Calculated properties

1. N2TeZr2 (Immm, no. 71): SOGGA11 volume 19.4 Å³/atom
2. rutile CuF2 (P4_2/mnm, no. 136): r2SCAN volume 11.0 Å³/atom; vs measured: CuF2 (P21/c): volume = 11.57 Å³/atom (diffraction)
3. B5N2P2Sb (R3m, no. 160): SevenNet-0 (machine-learned potential) (remark: doubtful: it relaxed to a cell whose proportions differ from the given one's by over 8%) volume 10.3 Å³/atom
4. intermetallic Hf2CoAl4 (Cm, no. 8): HSE06 volume 16.6 Å³/atom
5. CsCaBiBr6 (cesium calcium bismuth bromide) (P-31m, no. 162): PBEsol volume 39.3 Å³/atom
6. intermetallic Fe3Pd3Mn2 (Pmmm, no. 47): PET-OMat-S (machine-learned potential) (remark: not the ground state) volume 14.0 Å³/atom
7. NiB (Cmcm): r2SCAN volume 7.9 Å³/atom; vs measured: volume = 8.02 Å³/atom (diffraction)
8. TiVB2 (titanium vanadium boride) (Pmc2_1, no. 26), at a pressure of 10 GPa: PET-OMAD-S (machine-learned potential) volume 9.2 Å³/atom
9. Zr3Fe8Zn (R3m), spins alternating (11-20) planes: PBEsol volume 12.9 Å³/atom
10. Mn2N (Pnnm): PBEsol volume 9.3 Å³/atom
11. Ti2Co4GaAl (P4/mmm), P4/mmm order with 33% unlike pairs: PET-OMat-S (machine-learned potential) volume 12.5 Å³/atom
12. CaCoSb2 (calcium cobalt antimonide) (P4/nmm, no. 129), at a pressure of 6 GPa: HSE06 (remark: doubtful) volume 21.8 Å³/atom
13. Ca4Se3 (calcium selenide) (R-3m, no. 166): PET-OMAD-S (machine-learned potential) volume 28.1 Å³/atom
14. B1 AgCl: r2SCAN volume 21.3 Å³/atom; vs measured: volume = 21.33 Å³/atom (diffraction)
15. C4H8N2O2Se (P-1, no. 2): PET-MAD-S 1.6+D3(BJ) (machine-learned potential) volume 9.7 Å³/atom
16. Cu2HgSeSnTe3 (Ama2, no. 40): PBEsol volume 28.2 Å³/atom